[DFT (r2SCAN)] Pb3Si2O7 (R-3c): cell volume per atom = 16.2 Å^3/atom; vs experiment: volume = 15.90 Å³/atom (diffraction)
[DFT (r2SCAN)] ZrNb5C5 (C2/m), (20-1) surface: surface energy γ = 1.93 J/m²
[DFT (r2SCAN)] Ag₂Ta₄O₁₁ (#167) (remark: without LO-TO splitting): highest Γ-point phonon frequency = 883 cm⁻¹
[DFT (r2SCAN)] Hf5Ga3 (P63/mcm): ρ = 11.78 g/cc, ΔE vs. competing phases = -14 meV per atom, cohesive energy = 5.60 eV per atom, DOS at the Fermi level = 0.68 per eV per atom